First-principles data

compound & space group & system & method & calculated smallest valence-to-conduction band gap at the same k-point [eV] & experimental value \\
\hline
(11$\bar{2}$0)-oriented Ca1 Cl6 Cs1 Sb1 surface & P312, trigonal & 3.5 Å film & hybrid DFT (HSE06) & 3.369 & - \\
Cu1 Se1 Tl1 & P4/nmm, tetragonal & two-dimensional (2D) nanosheet, 1 layer & HSE12s & 1.548 & - \\
GaAl2As3 & Cmc21 & (110) surface, 12.0 Å film & DFT (r2SCAN) & 1.950 & - \\
(1 1 0)-oriented hafnium oxide surface & Pca2$_{1}$, orthorhombic & 3.6 Å film & HISS & 6.494 & bulk HfO2 (phase not stated): smallest direct gap = 5.9 eV \\
Cd2HgS2Te & Imm2 & (100) surface, 12.9 Å film & hybrid DFT (HSE06) & 1.871 & - \\
Ca1 Cd2 Cs2 S4 & C2/m, monoclinic & - & DFT (r2SCAN) & 2.462 & - \\
bismuth selenobromide & P6$_{3}$mc, hexagonal & two-dimensional (2D) nanosheet, 1 layer & HSE06+D3 & 2.620 & BiSeBr (Pnma): smallest direct gap = 1.54 eV (film, room-temperature photoluminescence peak) \\
Al5As2Sb3 & R3m & - & SOGGA & 0.551 & - \\